| formula | symmetry | system | measured | theory | result |
|---|---|---|---|---|---|
| layered lithium chromite | - | transition: Néel | Curie-Weiss temperature -620 K (from the magnetic susceptibility) | r2SCAN fit to orders | paramagnetic Curie temperature θ$_p$ by total-energy mapping of magnetic orders -406 K |
| Gd$_2$HgSe$_4$ (gadolinium mercury selenide) | I$\bar{4}$2d, no. 122 | transition: Néel | - | r2SCAN fit to orders | paramagnetic Curie temperature θ$_p$ by total-energy mapping of magnetic orders -6 K; spin-wave bandwidth (total-energy mapping method) 0.000 meV |
| LiMnAs (lithium manganese arsenide) | P4/nmm, no. 129 | transition: Néel | - | r2SCAN fit to orders | paramagnetic Curie temperature θ$_p$ by total-energy mapping of magnetic orders -2163 K; spin-wave bandwidth (total-energy mapping method) 224 meV |
| FeVO$_3$ (iron vanadium oxide) | R3c, no. 161 | transition: Néel | - | r2SCAN+U fit to orders | paramagnetic Curie temperature θ$_p$ by total-energy mapping of magnetic orders -893 K |
| NiO (nickel monoxide) | P6$_3$/mmc, no. 194 | transition: Néel | NiO (Fm-3m): Curie-Weiss temperature -1310 K, highest magnon energy 117 meV (roughly, at 78 K, by inelastic neutron scattering, on a crystal with four domains) | r2SCAN+U fit to orders | paramagnetic Curie temperature θ$_p$ by total-energy mapping of magnetic orders -351 K; spin-wave bandwidth (total-energy mapping method) 114 meV; magnon speed from a fit to the energies of magnetic configurations 36.6 km/s |
| MgCo$_2$O$_3$ (magnesium cobalt oxide) | C2/m, no. 12 | transition: Curie | - | r2SCAN+U fit to orders | paramagnetic Curie temperature θ$_p$ by total-energy mapping of magnetic orders -64 K; spin-wave bandwidth (total-energy mapping method) 51 meV; spin stiffness D (fit to magnetic orderings) 172 meV Å² |
| β-sodium ferrite | - | transition: Néel | - | r2SCAN+rVV10 fit to orders | paramagnetic Curie temperature θ$_p$ by total-energy mapping of magnetic orders -1796 K; spin-wave bandwidth (total-energy mapping method) 173 meV; magnon speed from a fit to the energies of magnetic configurations 52.6 km/s |
| RbCrCl$_3$ (rubidium chromium chloride) | Cmcm, no. 63 | transition: Néel | - | r2SCAN+U+rVV10 fit to orders | paramagnetic Curie temperature θ$_p$ by total-energy mapping of magnetic orders -267 K |
| CsVF$_3$ (cesium vanadium fluoride) | P6$_3$/mmc, no. 194 | transition: Néel | - | r2SCAN+U fit to orders | paramagnetic Curie temperature θ$_p$ by total-energy mapping of magnetic orders -243 K; spin-wave bandwidth (total-energy mapping method) 37 meV; magnon speed from a fit to the energies of magnetic configurations 14.2 km/s |
| FeO | P42/mmc | transition: Néel | FeO (fcc Fe sublattice, Fm-3m): Curie-Weiss temperature -570 K | r2SCAN+U fit to orders | paramagnetic Curie temperature θ$_p$ by total-energy mapping of magnetic orders -388 K |
| MnO (manganous oxide) | Pmmn, no. 59 | transition: Néel | MnO (fcc, Fm-3m): Curie-Weiss temperature -610 K | r2SCAN+U fit to orders | paramagnetic Curie temperature θ$_p$ by total-energy mapping of magnetic orders -944 K; spin-wave bandwidth (total-energy mapping method) 72 meV; magnon speed from a fit to the energies of magnetic configurations 14.9 km/s |
| FeInO$_3$ (iron indium oxide) | R3m, no. 160 | transition: Néel | - | r2SCAN+U fit to orders | paramagnetic Curie temperature θ$_p$ by total-energy mapping of magnetic orders -1154 K |
| RbCr2AsSe2 | P-6m2 | transition: Néel | - | r2SCAN+rVV10 fit to orders | paramagnetic Curie temperature θ$_p$ by total-energy mapping of magnetic orders 16 K; spin-wave bandwidth (total-energy mapping method) 156 meV; magnon speed from a fit to the energies of magnetic configurations 25.5 km/s |
| FrFeF$_3$ (francium iron fluoride) | C2/c, no. 15 | transition: Curie | - | r2SCAN+U fit to orders | paramagnetic Curie temperature θ$_p$ by total-energy mapping of magnetic orders 58 K |
| SrRu2O6 | P-31m | transition: Néel | - | r2SCAN fit to orders | paramagnetic Curie temperature θ$_p$ by total-energy mapping of magnetic orders -1116 K; spin-wave bandwidth (total-energy mapping method) 158 meV; magnon speed from a fit to the energies of magnetic configurations 53.4 km/s |
| ZnFe$_5$O$_8$ (zinc iron oxide) | F$\bar{4}$3m, no. 216 | transition: Curie | - | r2SCAN+U fit to orders | paramagnetic Curie temperature θ$_p$ by total-energy mapping of magnetic orders -233 K; spin-wave bandwidth (total-energy mapping method) 79 meV; spin stiffness D (fit to magnetic orderings) 44 meV Å² |
| Na$_2$MnTe$_2$ (sodium manganese telluride) | Ibam, no. 72 | transition: Néel | - | r2SCAN+rVV10 fit to orders | paramagnetic Curie temperature θ$_p$ by total-energy mapping of magnetic orders -832 K |
| MnCN2 | R-3m | transition: Néel | - | r2SCAN fit to orders | paramagnetic Curie temperature θ$_p$ by total-energy mapping of magnetic orders -378 K; spin-wave bandwidth (total-energy mapping method) 27 meV; magnon speed from a fit to the energies of magnetic configurations 19.4 km/s |